First-principles data

MoN2 [P63/mmc], at 15 GPa by B3LYP => computed direct band gap 2.211 eV
KSbS2 [C2/c] by GGA-PBEsol => computed direct band gap 1.467 eV [experiment: band gap = 1.67 eV (polycrystal, 300 K, database entry flagged as not calculated)]
ordered KNa0.5Li0.5ZnS2 [C222] by TASK => computed direct band gap 3.850 eV
TiAuIn intermetallic [F-43m] by mBJ => computed direct band gap 0.757 eV
LiZrRhPb intermetallic [F-43m] by HSE12s => computed direct band gap 2.091 eV
Al1 As1 B1 N1 [R3m] by HSE => computed direct band gap 1.506 eV
α-Bi2O3 [P21/c], +0.8% biaxial strain in the (001) plane by GW (G0W0@PBEsol) => computed direct band gap 3.382 eV [experiment: unstrained Bi2O3 (β, tetragonal, P-421c): band gap = 2.58 eV]
gold sulfide (Au2S) [Pn-3m] by LDA => computed direct band gap 1.932 eV
alpha-SnS, (001) plane strained biaxially by -2.25%, remaining dimensions unchanged by HSE => computed direct band gap 1.422 eV [experiment: unstrained SnS (orthorhombic, Pnma): smallest direct gap = 1.3 eV (approximate)]
Cs5K3S2Se2 [Cm], +1.2% uniaxial strain along [100] by r²SCAN => computed direct band gap 2.391 eV
ordered PbSe0.8Te0.2 [R-3m], under 4 GPa pressure by OFR2 => computed direct band gap 0.423 eV
ordered Mg0.5Cd0.5S0.25Se0.75 [P3m1], biaxially strained by +1% in the (11-20) plane by DD-r2SCANH => computed direct band gap 2.838 eV